Simulation summary

According to PET-OMat-S (machine-learned potential), the HfPtSi(010) surface in Pnma, #62 (5.9 Å film) has a surface energy of 2.11 J/m2.
According to DFT-PBE, the (100) surface of TlGaSeTe in P4/mbm (12.7 Å film) has an electron affinity of 4.78 eV.
At the DFT-PBE level, the (010) surface of H-LaBO3 in P21/m (10.3 Å film) shows an ionization energy of 6.42 eV.
According to DFT (LDA), LiWO3 in R-3c has a volume of 10.2 Å³/atom.
According to revPBE, Al3As2P in Cmc21 has a hole mass (harmonic mean over directions) of 0.335 m_e, a shear modulus (Hill average) of 40.65 GPa, a Young's modulus (Hill average) of 102.0 GPa, a highest zone-centre vibration of the computed cell of 404.8 cm⁻¹ and an energy of mixing from AlP and AlAs in the P63mc structure of 2.827 meV/atom.
At the DFT-PBEsol level, the (001) surface of PdSi in P213 (7.3 Å film) (remark: doubtful: it includes the strain energy of another functional's geometry) shows a surface energy of 0.83 J/m2.
According to DFT-PBEsol, CoCuSn2 in P-3m1, #164 has a lowest optical phonon at the zone centre (negative if imaginary) of 135.9 cm⁻¹.
According to DFT-PBE, TiMoN2 in P-3m1 (under +0.5% of biaxial strain in the (0001) plane) has a density of states within about 0.4 eV of the Fermi level of 0.382 states/eV per atom.
At the MACE-MPA-0+D3(BJ) (machine-learned potential) level, Mg2Cd6Se4Te3S in Cm, #8 shows an energy of formation of -0.63 eV/atom.
At the DFT-PBE level, a neutral Mg vacancy in MgCdS2 in R-3m, #166 (28-atom cell, from the pure elements) shows a defect formation energy of 4.69 eV.
According to DFT-PBE, a neutral Sn vacancy in Ba3ZrSn2O9 in P4/mmm, #123 (30-atom cell, from the pure elements) (remark: doubtful: it includes the strain energy of another functional's geometry) has a defect formation energy of 9.60 eV.
According to DFT (LDA), 2H-SnS2 in P-3m1, #164 has a calculated smallest direct gap of 1.618 eV. In experiments on SnS2 (P-3m1), the smallest direct gap is 2.88 eV (optical measurement).
According to PBE+D3(BJ), La3YGe2I4 in Pm has a density of 5.450 g/cm³, a mean distance to the nearest neighbour of 3.079 Å, a lattice constant a of 7.569 Å, a lattice constant b of 4.385 Å, a lattice constant c of 10.93 Å and a β of the conventional cell of 103.3 °.
At the HSE06@PBE level, the In2Ga3P5(010) surface in Cm, #8 (4.0 Å film) shows a calculated smallest direct gap of 2.689 eV. In experiments on Ga0.6In0.4P (alloy, F-43m), the optical gap is 1.85 eV (continuous film 3-3.5 nm thick on GaP(111), ion-implanted and annealed, light absorption edge extrapolation).
According to PW91, YScPt2Bi2 in P-4m2 has a volume of 24.5 Å³/atom.
At the DFT-r2SCAN level, the (110) surface of TlPbI3 in Cmcm (4.4 Å film) shows a surface energy of 0.24 J/m2.
At the DFT-PBE level, a vanadium atom occupying a Ta lattice site (next to 6 N) in Ta3CN2 in P-6m2, #187 (1 in 12) shows a lattice constant a of 2.974 Å, a lattice constant c of 8.606 Å, a mean distance from the doped site to its 6 nearest neighbours of 2.198 Å and a change in volume per atom of -1.456 %.
According to PET-OMAD-S (machine-learned potential), the (11-20) surface of ZrSiC2 in P3m1 (5.0 Å film) has a surface energy of 1.66 J/m2.
At the DFT-HSE06 level, Cd4Hg4Te3SSe4 in R3m (remark: doubtful: it includes the strain energy of another functional's geometry) shows an energy of mixing from CdHgSSe and CdHgTeSe in the R3m structure of 7.125 meV/atom.
According to SevenNet-l3i5 (machine-learned potential), Ba5CdO6 in Pmmm, #47 has an energy of formation of -2.21 eV/atom.
According to SevenNet-0 (machine-learned potential), LiSc2NbO6 in Pm, #6 has an elastic Debye temperature of 389.1 K.
According to PET-OMAD-S (machine-learned potential), a sheet of Zr2Sn2S4TeSe3 has an energy of formation of -0.82 eV/atom.
According to r2SCAN+D3(BJ), Al2PAs in P3m1, #156 has a calculated widest gap near the Fermi level of 1.662 eV and a calculated gap between filled and empty levels of 1.662 eV.
According to DFT-PBEsol, a neutral Cu vacancy in CuGaI4 in I-4, #82 (30-atom cell) has a mean outward shift of the defect site's first shell of neighbours of -0.036 Å and a largest shift of a host atom of 0.087 Å.
At the DFT-r2SCAN level, the (110) surface of Heusler MnNi2Sb in Fm-3m (6.3 Å film) shows a net moment of 1.17 μB/atom.
At the DFT-PBE level, Cs2LiSbIBr5 in Cm, #8 shows a density of 3.796 g/cm³, a mean distance to the nearest neighbour of 2.890 Å, a lattice constant a of 8.067 Å, a lattice constant b of 7.971 Å, a lattice constant c of 12.53 Å and a β of the conventional cell of 90.50 °.
At the DFT-PBEsol level, a (001) film of MgHg2 (about 14 Å thick (on the ordered crystal's own axes)) shows a work function of 4.12 eV.
At the DFT-HSE06 level, a two-dimensional crystal of GeBiScTe4 shows a calculated widest gap near the Fermi level of 1.250 eV and a calculated gap between filled and empty levels of 1.250 eV.
According to MACE-MPA-0 (machine-learned potential), the CoPdNi2(010) surface in C2/m, #12 (7.8 Å film) has a surface energy of 2.05 J/m2.
According to DFT-PBEsol, Ni2MnIn in Fm-3m, #225 has a volume of 13.2 Å³/atom. Experimentally, it has a volume of 13.96 Å³/atom (diffraction).
According to MACE-MPA-0 (machine-learned potential), the In5Sb4Bi(100) surface in Imm2, #44 (9.3 Å film) has a surface energy of 0.36 J/m2.
At the DFT-PBEsol level, the (001) surface of Fe in Fm-3m (7.3 Å film) shows a mean distance to the nearest neighbour of 2.376 Å, a distance between the film's outermost nuclei of 5.247 Å and a shortest distance between two atoms of 2.345 Å.